Calculated properties

When Ca2PBr (R-3m, No. 166) is calculated with DFT-PBEsol, the bulk modulus is 38 GPa.
We ran PET-OMAD-S (machine-learned potential) on RuPtAgGa (F-43m, No. 216) and found that its bulk modulus is 198 GPa.
We ran DFT-PBEsol on B2 ScPt (Pm-3m) and found that its bulk modulus is 151 GPa.
We ran DFT-PBEsol on TaVC2 (P-6m2, No. 187) and found that its bulk modulus is 259 GPa.
In the lab, Ta (Im-3m) shows a bulk modulus of 196 GPa (single crystal, 298 K, ultrasonic pulse superposition). When bcc Ta is calculated with DFT-PBEsol, the bulk modulus is 211 GPa.
We ran PET-OMAD-S (machine-learned potential) on ordered Ta0.5Nb0.5C (P-4m2, No. 115) and found that its bulk modulus is 220 GPa.
We ran DFT (LDA) on CuIr (P4/mmm) and found that its bulk modulus is 279 GPa.
When defect chalcopyrite HgAl2Te4 is calculated with PET-OMAD-S (machine-learned potential), the bulk modulus is 29 GPa.
We ran DFT-PBEsol on Ti3Ni2 (P-3m1, No. 164) and found that its bulk modulus is 141 GPa.
We ran PET-OMAD-S (machine-learned potential) on WP (I41md, No. 109) and found that its bulk modulus is 247 GPa.
Experimentally, RbBr (Fm-3m) has a bulk modulus of 13 GPa (NaCl structure, 298 K, adiabatic). When rock-salt RbBr is calculated with DFT-PBE, the bulk modulus is 12 GPa.
Measurements on ZrC (Fm-3m) find a bulk modulus of 220 GPa (single crystal, 298 K). We ran DFT-PBEsol on cubic ZrC and found that its bulk modulus is 237 GPa.